Computed values

[DFT-PBEsol] tetragonal CrTa2B2 in P4/mbm: theoretical bandgap = 0.00 eV
[DFT (r2SCAN)] cubic Laves phase Ni2Ca: theoretical bandgap = 0.00 eV [observed: band gap = 0 eV (a metal, no gap)]
[hybrid DFT (HSE06)] monoclinic barium pyroborate in P21/c: theoretical bandgap = 5.74 eV
[r²SCAN+rVV10] orthorhombic BiAgSBr2 in Cmcm: theoretical bandgap = 0.77 eV
[GW (G₀W₀@r²SCAN)] monoclinic InCs3O3 in P21/c: theoretical bandgap = 4.25 eV
[hybrid DFT (HSE06)] ZnVAs2S6 in C2: theoretical bandgap = 1.88 eV
[DFT (r2SCAN)] orthorhombic GaLi3Cs2O4 in Ibam: theoretical bandgap = 4.63 eV
[hybrid DFT (HSE06)] orthorhombic potassium orthovanadate in Fmm2, no spin: theoretical bandgap = 5.56 eV